Simulation summary

According to PBEsol, cubic TaC ((111) biaxial strain, ε∥ = -3.6%, ε⊥ = 0) has an electronic DOS in a window of about ±0.2 eV centered on the Fermi energy of 0.283 states/eV per atom, a ⟨vF⟩ of 10.22 10⁵ m/s, a strain energy of 78.74 meV per atom and an average in-plane normal stress (+ tensile, − compressive) of -34.72 GPa.
According to RPA@r2SCAN, Pt3Te2 in R32 has an E_f of -0.21 eV/atom.
At the PET-MAD-S 1.6 (machine-learned potential) level, Mo3 Nb1 Ta1 Ti1 in P2/m, #10 shows a cell volume per atom of 16.6 Å³/atom.
At the GW (G₀W₀@HSE06) level, I1 O6 Pb1 Sc1 in P312, #149 (in the GaPbIO6 lattice) shows a calculated band gap Eg of 4.76 eV.
According to HSE12s, Pd6 Ta7 in R-3m, #166 has a cell volume per atom of 16.4 Å³/atom.
According to HSE06, BaFe4O7 in P63/m (+1.5% uniaxial strain along [1-100]) (remark: not the ground state) has a lattice constant c of 13.79 Å, a volumetric mass density of 4.840 g/cm3, an avg. NN distance rNN of 1.980 Å, a d_min(Fe–first shell) of 1.869 Å, a maximum distance from Fe to its first-shell neighbors of 2.085 Å and a mean transverse normal strain of -0.496 %. Experiment gives unstrained BaFe4O7 (P63/m) a = 5.16, c = 13.811 Å (diffraction).
At the HSE06 level, Fe1 Pt9 W2 in P4/mmm, #123 shows an E_f of -0.26 eV/atom.
According to CHGNet 0.3.0 (machine-learned potential), Ca2CoZnO2S2 in P3m1 has a lowest zone-centre optic mode frequency (negative when imaginary) of 52.24 cm⁻¹.
At the rVV10 level, Al1 Ga1 Te2 in Cm, #8 (+3% isotropic strain within the (001) plane) shows a cell volume per atom of 33.2 Å³/atom.
According to r²SCAN, Cd1 Mn2 Rh3 in P4/mmm, #123 has a cell volume per atom of 14.7 Å³/atom.
According to r2SCAN+rVV10, B4N2PSb in Cm (-3% biaxial strain in the (100) plane, other dimensions held) has an electronic DOS in a window of about ±0.2 eV centered on the Fermi energy of 0.100 states/eV per atom and an average in-plane normal stress (+ tensile, − compressive) of -15.14 GPa.
At the HSE06+D3 level, Br3F in Cmc21 (at 2 GPa) shows a calculated minimum direct band gap of 2.990 eV and a hole conductivity effective mass (directional harmonic mean) of 1.915 m_0.